{"formula": "rock salt yttrium monoselenide", "case": "Se-site Te, substitution level 1/16", "xc": "SevenNet-l3i5 (machine-learned potential)", "substitution energy E_sub [eV]": 0.98}
{"formula": "t-hafnium(IV) oxide", "xc": "r²SCAN", "volume per atom [Å³ per atom]": 10.9, "expt.": "HfO2 (P21/c): volume 11.53 Å³/atom (diffraction)"}
{"formula": "Ti", "sg": "P6/mmm", "case": "(0001) surface, 12.1 Å film", "xc": "GGA-PBEsol", "surface formation energy [J/m2]": 2.05, "expt.": "Ti (P63/mmc): mean surface energy 1.7 J/m²"}
{"formula": "HfMoN2 (11-20)", "sg": "No. 187", "case": "film thickness 7.2 Å", "xc": "GGA-PBEsol", "mean distance to the closest neighbouring atom [Å]": 2.037, "slab thickness between the outermost nuclei [Å]": 6.118, "shortest interatomic distance [Å]": 2.001}
{"formula": "WMoSe2Te2", "sg": "No. 187", "case": "neutral vacancy on the Se sublattice, biaxially strained by -0.75% in the (0001) plane (ordered-cell indices), supercell of 24 atoms", "xc": "HSE03", "remark": "doubtful: the step to a band edge, which was taken from another method's bands, may not hold here", "calculated E_LUMO − E_HOMO [eV]": 0.138}
{"formula": "Bi2O2Te", "sg": "I4/mmm", "case": "(101) surface, 3.8 Å film", "xc": "GGA-PBE", "electron affinity χ [eV]": 3.90}
{"formula": "InSbTe3", "sg": "No. 12", "case": "two-dimensional (2D) nanosheet, 2-layer slab", "xc": "r2SCAN+D3(BJ)", "remark": "doubtful", "near-Fermi-level density of states (DOS, window half-width ≈ 0.2 eV) [states/eV per atom]": 0.083}
{"formula": "CrTiN2 (110)", "sg": "No. 123", "case": "film thickness 4.2 Å", "xc": "GGA-PBEsol", "net magnetic moment μ [μB per atom]": 0.50}
{"formula": "tetragonal diplatinum silicide (100)", "case": "film thickness 9.9 Å", "xc": "GGA-PBEsol", "near-Fermi-level density of states (DOS, window half-width ≈ 0.2 eV) [states/eV per atom]": 0.444}
{"formula": "TaSn2S5Se", "sg": "No. 8", "case": "two-dimensional (2D) nanosheet, 2-layer slab", "xc": "GGA-PBE", "work function φ [eV]": 5.71}
{"formula": "CuPt-ordered In0.5Al0.5P (11-20)", "sg": "No. 160", "case": "film thickness 8.1 Å", "xc": "LAK", "electron affinity χ [eV]": 3.87}
{"formula": "InAlSb2", "sg": "I-42d", "xc": "GGA-PBEsol", "elastic stiffness c44 [GPa]": 32.02, "isotropic Poisson ratio (VRH)": 0.281, "Vickers hardness (empirical model) [GPa]": 3.740, "aggregate compressional wave velocity VP [km s⁻¹]": 4.020, "transverse elastic wave velocity in the polycrystal [km s⁻¹]": 2.219, "Debye temperature from elastic constants [K]": 232.4}
{"formula": "ordered Sc0.5In0.5N", "case": "thin (11-20)-oriented layer, thickness t ≈ 7 Å", "xc": "PW91", "electron affinity χ [eV]": 3.26}
{"formula": "ScTi2TaO8", "sg": "I-4", "xc": "SevenNet-l3i5+D3(BJ) (machine-learned potential)", "volume per atom [Å³ per atom]": 10.3}
{"formula": "CaS", "sg": "R-3m", "case": "P substituting for S, under +1.2% of biaxial strain in the (111) plane, 1 in 16", "xc": "GGA-PBEsol", "net μ_spin per cell [Bohr magnetons]": 1, "highest spin moment of any atom [Bohr magnetons]": 0.550}
{"formula": "ordered GaP0.5Sb0.5", "sg": "No. 156", "case": "Ga-site Pb (next to 3 P and 1 Sb), substitution level 1/18", "xc": "PET-OMat-S (machine-learned potential)", "substitution energy E_sub [eV]": 1.05}